Computed values

Au4GaSn (space group R3) | PET-OMat-S (machine-learned potential) | average volume per atom 19.9 Å³ per atom
cubic HfO2 | LDA | average volume per atom 10.4 Å³ per atom [measured: volume = 11.15 Å³/atom (diffraction)]
W2MoGe2Si4 (space group Cm) | PET-OMAD-S (machine-learned potential) | average volume per atom 13.9 Å³ per atom
RuPBr (space group P-6m2), 0.5 GPa | LDA (remark: doubtful) | average volume per atom 17.8 Å³ per atom
Sr2ScNbO6 (space group I4/m) | MACE-MPA-0 (machine-learned potential) | average volume per atom 13.6 Å³ per atom
Ba2PdWO6 (space group Fm-3m) | MACE-MPA-0 (machine-learned potential) | average volume per atom 14.8 Å³ per atom
ZrMoN2 (space group P-6m2), +3% biaxial strain in the (0001) plane | SevenNet-l3i5 (machine-learned potential) | average volume per atom 11.6 Å³ per atom
NaAgSe (space group Pmmm), 15 GPa | PBEsol+D3(BJ) | average volume per atom 20.4 Å³ per atom